At the r2SCAN+D4 level, Cs₃Bi (P6₃/mmc, hexagonal) (remark: doubtful) shows a N(E) within ~0.2 eV of E_F of 0.183 states/eV per atom.

At the MACE-MPA-0+D3(BJ) (machine-learned potential) level, Al4TeSeS2 (P3m1) shows a c44 of 11.96 GPa.

At the PET-MAD-S 1.6 (machine-learned potential) level, Ba₂BiNbO₆ (P4/mmm, tetragonal) (pressure: 8 GPa) shows a mean atomic volume of 14.8 Å³/atom.

According to DFT-PBEsol, Zn₂ScAl₃O₈ (R3̄m, rhombohedral) (under biaxial strain of +0.8% in the (0001) plane) has a mean atomic volume of 10.2 Å³/atom.

At the EAM (force field) level, Cu (Fm-3m) shows a shear modulus (VRH average) of 47.96 GPa, a VRH-averaged elastic modulus E of 128.9 GPa, a c11 of 170.0 GPa, a c12 of 121.8 GPa and a c44 of 75.80 GPa. As measured, Cu (Fm-3m) has a shear modulus of 48.3 GPa (293 K, 99.9% purity), a Young's modulus of 125 GPa (fcc, 298 K), a C11 of 176.2 GPa (fcc), a C12 of 122.1 GPa (single crystal, 298 K) and a C44 of 75.6 GPa (cubic, single crystal).

At the r2SCAN+rVV10 level, PtIrGe (F4̄3m, cubic) (remark: doubtful: it includes the strain energy of another functional's geometry) shows a ΔH_f of -0.29 eV per atom.

According to DFT-PBEsol, Hf₂N₂O (Cmc2₁, orthorhombic) (remark: doubtful) has a harmonic mean of the directional hole effective masses of 1.925 m0.

According to PET-OMat-S (machine-learned potential), IrPtSi₂ (Pmm2, orthorhombic) has a minimum optical phonon frequency ω_min at the Γ point (imaginary modes negative) of 45.27 cm^-1.

According to DFT-PBE, RbSrI3 (Pnma) has a ΔH_f of -1.83 eV per atom.

At the DFT-PBEsol level, ordered W₀.₅Mo₀.₅O₃ (Cmm2, orthorhombic) (under uniaxial strain of +3% in the [001] direction) shows a mean atomic volume of 14.1 Å³/atom.

According to DFT-PBEsol, orthorhombic LaTiO₃ (Pnma, orthorhombic) (under biaxial strain of +1.5% in the (001) plane, other dimensions fixed) (remark: doubtful: the average over energy may be far from the value at the Fermi level itself, and can even change the other way) has a N(E) within ~0.4 eV of E_F of 0.451 states/eV per atom.

According to PBE+D3(BJ), ordered In₀.₅Ga₀.₅Se₀.₇₅Te₀.₂₅ (P3m1, trigonal) (under biaxial strain of +1% in the (0001) plane) has a lattice constant a of 4.005 angstrom, a c-axis length of 16.49 angstrom, a ρ_calc of 5.319 g cm⁻³, a mean NN distance of 2.613 angstrom, a shortest Te–neighbor distance in the first coordination shell of 2.795 angstrom and a d_max from Te to its first coordination shell of 2.795 angstrom.

According to DFT-PBE, Ag₂Cl₃ (R3̄c, rhombohedral) has a N(E) within ~0.2 eV of E_F of 1.117 states/eV per atom.

At the PBE+D3(BJ) level, Sb2Se2Te (R-3m) (-1.5% uniaxial strain along [1-100]) (remark: doubtful: the gap is so narrow that the bands may be crossed or inverted) shows a calculated bandgap energy of 0.13 eV.

According to revPBE, Sn2HfTiO6 (Amm2) (+2.4% uniaxial strain along [001]) has an electron effective mass of 1.03 m0.

According to BLYP, SrPd₂As₂ (P4/nmm, tetragonal) has a N(E) within ~0.2 eV of E_F of 0.485 states/eV per atom.

According to DFT-r2SCAN, ordered SnS₀.₅Se₀.₂₅Te₀.₂₅ (C2/m, monoclinic) has a ΔH_f of -0.35 eV per atom.

According to PET-OMat-S (machine-learned potential), YAlN₂ (I4₁/amd, tetragonal) has a ΔH_f of -1.27 eV per atom.

According to revTPSS, GaInO₃ (R3c, rhombohedral) (remark: doubtful: it includes the strain energy of another functional's geometry) has a ΔH_f of -1.72 eV per atom.

At the SevenNet-0 (machine-learned potential) level, FeCoB₂ (Amm2, orthorhombic) shows a shear modulus (VRH average) of 92.88 GPa, a VRH-averaged elastic modulus E of 250.5 GPa, a Voigt-Reuss-Hill Poisson ratio ν_VRH of 0.348, a longitudinal sound speed in the polycrystalline material of 7.447 km s⁻¹, a polycrystalline transverse sound velocity of 3.591 km s⁻¹ and a Debye temperature derived from elastic moduli of 604.4 K.

According to PBE+D3(BJ), ordered GaTe₀.₂₅Se₀.₅S₀.₂₅ (P3m1, trigonal) (under biaxial strain of -1.5% in the (0001) plane) has a lattice constant a of 3.762 angstrom, a c-axis length of 16.03 angstrom, a ρ_calc of 5.043 g cm⁻³, a mean NN distance of 2.463 angstrom, a shortest Te–neighbor distance in the first coordination shell of 2.600 angstrom and a d_max from Te to its first coordination shell of 2.600 angstrom.

According to PET-OMat-S (machine-learned potential), FePt (Pm3̄m, cubic) (remark: not the ground state; without LO-TO splitting) has a highest Γ-point phonon frequency of 175 cm^-1.

At the WC level, RhCuAl₂ (P4/mmm, tetragonal) (under biaxial strain of +1% in the (001) plane) shows a calculated bandgap energy of 0.00 eV.

At the DFT-PBEsol level, AlSb (under uniaxial strain of -3% in the [001] direction) shows a minimum optical phonon frequency ω_min at the Γ point (imaginary modes negative) of 311.2 cm^-1 and a mean high-frequency relative permittivity of 11.96. Experimentally, unstrained AlSb (zincblende, F-43m) has an electronic permittivity of 10.24 (from refractive index).

According to DFT-PBEsol, Pb₄C₃Ge (P4̄m2, tetragonal) (under biaxial strain of +1.5% in the (001) plane) has a mean atomic volume of 21.7 Å³/atom.

According to HSEsol+SOC, CuAu-ordered GaAlN2 (P-4m2) has a calculated minimum direct band gap of 3.883 eV.

According to DFT-PBE, Ba3AlAs3 (Cmce) has a lattice constant a of 20.10 angstrom, a b of 6.940 angstrom, a c-axis length of 13.44 angstrom, a ρ_calc of 4.704 g cm⁻³, a mean NN distance of 2.882 angstrom and a shortest As–neighbor distance in the first coordination shell of 2.535 angstrom. As measured, it has a = 19.854, b = 6.864, c = 13.285 Å (200 K, diffraction, on the paper's own axes) and a density of 4.87 g/cm³ (orthorhombic, 200 K, from X-ray cell).

At the DFT-PBE level, Na2AgBi3S6 (C2/m) shows a ΔH_f of -0.58 eV per atom.

At the DFT-r2SCAN level, ordered Zr₀.₅Ti₀.₅O₂ (P4̄m2, tetragonal) (pressure: 20 GPa) shows a lattice constant a of 3.420 angstrom, a c-axis length of 4.972 angstrom, a ρ_calc of 5.799 g cm⁻³, a mean NN distance of 1.973 angstrom, a shortest Zr–neighbor distance in the first coordination shell of 2.003 angstrom and a d_max from Zr to its first coordination shell of 2.003 angstrom. Experimentally, Zr0.5Ti0.5O2 (orthorhombic, Pbcn) at ambient pressure has a density of 5.15 g/cm³ (theoretical density from unit cell).

At the DFT-PBEsol level, TiVO₄ (P4̄2₁m, tetragonal) (+2% axial strain along [110] at fixed cross-section) shows a magnetic moment per atom of 0.17 Bohr magnetons per atom.

At the SevenNet-0 (machine-learned potential) level, ZrTa₃Si₄ (Pm, monoclinic) (pressure: 2 GPa) shows a mean atomic volume of 15.7 Å³/atom.

At the vdW-DF-C09 level, Sr₂RuSnO₆ (I4/m, tetragonal) (remark: not the ground state) shows a N(E) within ~0.2 eV of E_F of 0.454 states/eV per atom, a spin polarization ratio near the Fermi energy of -99.00 % and a largest on-site spin moment of 1.349 Bohr magnetons.